Calculated properties

Q: What does MACE-MPA-0 (machine-learned potential) give for Al$_2$GaBAs$_4$ (space group P$\bar{4}$2m, no. 111) (under biaxial strain of +2.4% in the (001) plane)?
A: The strain energy E$_s$ is 7.609 meV/atom and the mean in-plane stress (negative in compression) is 2.386 GPa.

Task: estimate the GGA-PBEsol result for Pr2CoTiO6 (space group Fm-3m).
Answer: formation enthalpy -2.77 eV atom⁻¹

Task: estimate the PET-OMat-S (machine-learned potential) result for copper(I) telluride (Cu$_2$Te) (space group Fm$\bar{3}$m, no. 225) (at p = 9 GPa).
Answer: mean atomic volume 17.6 Å^3/atom

Q: What does r2SCAN meta-GGA give for yttrium metaborate (YB$_3$O$_6$) (space group Ibam, no. 72) (under biaxial strain of +2.4% in the (100) plane)?
A: The orientationally averaged effective hole mass (harmonic average) is 2.109 mₑ, the strain energy E$_s$ is 13.71 meV/atom and the mean in-plane stress (negative in compression) is 8.910 GPa.

Q: What does PBE+U give for Mn$_2$TlIn$_3$O$_8$ (space group R3m, no. 160)?
A: The cell parameter a is 6.561 Å and the cell parameter along the c axis is 15.76 Å.

Task: estimate the DFT-LDA result for CuAuSb (space group P4/nmm).
Answer: formation enthalpy 0.16 eV atom⁻¹

Q: What does DFT-LDA give for cadmoindite (In$_2$CdS$_4$)?
A: The calculated density is 5.010 g/cc, the mean nearest-neighbour (NN) spacing is 2.528 Å, the cell parameter a is 10.76 Å and the mean bond length between the In site and its 6 nearest neighbours is 2.596 Å.
Experiment gives it a density of 4.85 g/cm³ (cadmoindite) and a = 10.797 Å (spinel).

Task: estimate the GGA-PBEsol result for Ga$_2$Al$_3$N$_4$As (space group Imm2, no. 44).
Answer: DOS near E$_F$ (about ±0.2 eV) 0.127 states/eV per atom

Q: What does PBE+D3(BJ) give for tin monophosphide (SnP) (space group I4mm, no. 107)?
A: The DOS near E$_F$ (about ±0.2 eV) is 0.256 states/eV per atom and the average Fermi velocity is 13.37 10⁵ m/s.

Q: What does PET-OMat-S (machine-learned potential) give for RuCoAl$_2$ (space group P4/mmm, no. 123) (at p = 9 GPa)?
A: The minimum optical phonon frequency ω$_{min}$ at the Γ point (imaginary modes negative) is 189.9 cm-1.

Task: estimate the r2SCAN meta-GGA result for MgZnO2 (space group P-4m2) (-3% biaxial strain in the (001) plane, other dimensions held).
Answer: strain energy E$_s$ 21.36 meV/atom and mean in-plane stress (negative in compression) -10.02 GPa

Task: estimate the GGA-PBEsol result for scandium phosphate (ScPO$_4$) (space group I$\bar{4}$, no. 82).
Answer: cell parameter a 5.687 Å, cell parameter along the c axis 8.049 Å, calculated density 1.785 g/cc and mean nearest-neighbour (NN) spacing 1.605 Å
Experiment gives ScPO4 (tetragonal, I41/amd) a density of 3.7 g/cm³.

Task: estimate the GGA-PBE result for KLaNb2O6 (space group P4/mmm).
Answer: mean atomic volume 13.3 Å^3/atom

Task: estimate the DFT-LDA result for Al$_6$N$_5$As (space group P3m1, no. 156).
Answer: DOS near E$_F$ (about ±0.4 eV) 0.104 states/eV per atom

Q: What does Tersoff (force field) give for zinc-blende GaAs (space group F-43m) (-2% uniaxial strain along [001])?
A: The minimum optical phonon frequency ω$_{min}$ at the Γ point (imaginary modes negative) is 349.0 cm-1.

Q: What does GGA-PBEsol give for ordered Ta$_{0.5}$Nb$_{0.5}$P (space group Imm2, no. 44)?
A: The formation enthalpy is -1.07 eV atom⁻¹.

Task: estimate the rigid-ion Morse (force field) result for Ba3ZrSn2O9 (space group P4/mmm).
Answer: C$_{44}$ 91.97 GPa, Poisson's ratio (Voigt–Reuss–Hill average) 0.251, longitudinal sound velocity v$_l$ (polycrystalline) 6.534 km/s, transverse wave speed c$_T$ in a polycrystalline solid 3.767 km/s and elastic Debye temperature θ$_D$ 512.9 K

Task: estimate the HSE06 hybrid DFT result for Hf2SnO6 (space group Immm).
Answer: theoretical E$_g$ 3.59 eV

Task: estimate the AM05 result for indium bismuthide (InBi) (space group F$\bar{4}$3m, no. 216) (under biaxial strain of -2.4% in the (110) plane).
Answer: mean atomic volume 37.4 Å^3/atom
When unstrained InBi (P4/nmm) is measured, the volume is 29.88 Å³/atom (diffraction).

Q: What does MEAM (force field) give for MnNi$_4$Co$_5$ (space group P3m1, no. 156) (uniaxial [1$\bar{1}$00] strain of +3%, laterally clamped)?
A: The strain energy E$_s$ is 9.176 meV/atom and the uniaxial normal stress (compression negative) is 8.499 GPa.

Task: estimate the GGA-PBEsol result for TiBiRu$_2$O$_6$ (space group R3, no. 146) (remark: doubtful: it includes the strain energy of another functional's geometry).
Answer: formation enthalpy -1.41 eV atom⁻¹

Task: estimate the GGA-PBEsol result for InScO$_3$ (space group P3m1, no. 156) (in the LuScO$_3$ lattice).
Answer: orientationally averaged effective hole mass (harmonic average) 1.179 mₑ

Task: estimate the PBE+U result for Ti2Mn6AgO13 (space group R-3).
Answer: formation enthalpy -2.25 eV atom⁻¹

Q: What does GGA-PBE give for WAlN$_2$ (space group P6$_3$/mmc, no. 194)?
A: The calculated density is 10.42 g/cc, the mean nearest-neighbour (NN) spacing is 2.081 Å, the cell parameter a is 2.849 Å, the cell parameter along the c axis is 10.83 Å and the mean bond length between the Al site and its 6 nearest neighbours is 2.029 Å.

Task: estimate the rigid-ion Morse (force field) result for Mg$_5$ZnO$_6$ (space group C2/m, no. 12) (under biaxial strain of -3% in the (001) plane).
Answer: strain energy E$_s$ 19.71 meV/atom and mean in-plane stress (negative in compression) -11.63 GPa

Q: What does GGA-PBEsol give for L12 TaRh$_3$?
A: The mean atomic volume is 14.2 Å^3/atom.
In the lab, TaRh3 (Pm-3m) shows a volume of 14.38 Å³/atom (diffraction).

Task: estimate the PBE+D3(BJ) result for rock salt strontium oxide (remark: without LO-TO splitting).
Answer: highest optical phonon frequency at Γ 210 cm-1
In the lab, SrO (Fm-3m) shows a highest zone-centre phonon of 224.2 cm⁻¹ (TO mode).

Q: What does r2SCAN meta-GGA give for D022 niobium trialuminide (space group I4/mmm, no. 139)?
A: The mean atomic volume is 15.7 Å^3/atom.

Task: estimate the MACE-MPA-0 (machine-learned potential) result for CoNi$_3$ (space group Cmmm, no. 65) (under biaxial strain of +2% in the (001) plane).
Answer: mean atomic volume 11.3 Å^3/atom

Q: What does GGA-PBEsol give for Fe2CoNi (space group P-6m2) (+1% biaxial strain in the (11-20) plane)?
A: The DOS near E$_F$ (about ±0.2 eV) is 1.343 states/eV per atom, the average Fermi velocity is 2.257 10⁵ m/s, the spin polarization near the Fermi level is -25.30 %, the maximum local spin moment is 2.153 μ_B, the strain energy E$_s$ is 0.487 meV/atom and the mean in-plane stress (negative in compression) is 1.433 GPa.

Q: What does r2SCAN meta-GGA give for SrZn$_2$Ge$_2$ (space group I4/mmm, no. 139)?
A: The cell parameter a is 4.386 Å, the cell parameter along the c axis is 10.55 Å, the calculated density is 5.953 g/cc, the mean nearest-neighbour (NN) spacing is 2.720 Å, the min. Zn–1NN distance is 2.584 Å and the d$_{max}$ from Zn to its first coordination shell is 2.584 Å.
Experimentally, it has a = 4.391, c = 10.632 Å (powder XRD).

Task: estimate the GGA-PBE result for Mn$_2$HgPb (space group P4/mmm, no. 123) (remark: not the ground state).
Answer: DOS near E$_F$ (about ±0.2 eV) 0.953 states/eV per atom, average Fermi velocity 3.257 10⁵ m/s, spin polarization near the Fermi level -59.16 % and maximum local spin moment 3.836 μ_B